Simulation summary

formula	symmetry	system	experiment	method	remark	result
Ru7Ga3	C2/m	-	-	DFT-HSE06	-	electronic DOS in a window of about ±0.2 eV centered on the Fermi energy 0.383 states/eV per atom
Al2Hf2O7	C2/m, monoclinic	-	-	r2SCAN+rVV10	-	electron effective mass 0.57 mₑ
ordered Zr0.5Hf0.5Ga2	P6/mmm, hexagonal	-	-	PET-OMat-S (machine-learned potential)	-	mean atomic volume 17.8 Å3/atom
TaVPt8	Cmmm, orthorhombic	-	-	rMS-RPBEl	doubtful: the k-mesh, or the interpolation on it, may be too coarse	electronic DOS in a window of about ±0.2 eV centered on the Fermi energy 1.094 states/eV per atom
Ag2PbSSe2	Cmc21	-	-	DFT-HSE06	doubtful: the gap is so narrow that the bands may be crossed or inverted	calculated energy gap 0.10 eV
Ga2SeTe2	Imm2, orthorhombic	+0.75% axial strain in the [100] direction	-	DFT-HSE06	-	lattice parameter a 4.179 Å; unit-cell parameter b 12.21 Å; lattice parameter c 5.974 Å; volumetric mass density 5.161 g/cc; avg. NN distance rNN 2.473 Å; minimum distance from Te to its nearest neighbors 2.649 Å
PuB12	Fm-3m	+3% uniaxial strain along [001]	-	PBEsol+SOC	-	electronic DOS in a window of about ±0.4 eV centered on the Fermi energy 0.271 states/eV per atom; largest local magnetic moment (spin contribution) 3.804 μ_B; maximum magnitude of the site-projected orbital moment 1.528 μ_B
In2Ga2AsSb3	R-3m, rhombohedral	-0.75% axial strain in the [0001] direction	-	DFT-r2SCAN	doubtful	electronic DOS in a window of about ±0.2 eV centered on the Fermi energy 0.556 states/eV per atom
Xe	Im-3m	+2.4% shear strain between [001] and [110]	unstrained Xe (Fm-3m): band gap = 9.33 eV (limit of the j=3/2 exciton series)	DFT-r2SCAN	-	calculated energy gap 6.92 eV
TiNbMn4	P-3m1, trigonal	-	-	DFT-PBEsol	-	mean atomic volume 12.4 Å3/atom
MgZnBiSbN4	Pc, monoclinic	-	-	WC	-	calculated energy gap 0.89 eV
1T-vanadium(IV) telluride	-	ferromagnetic order	-	r2SCAN+D3(BJ)	-	magnetic moment 0.43 μB per atom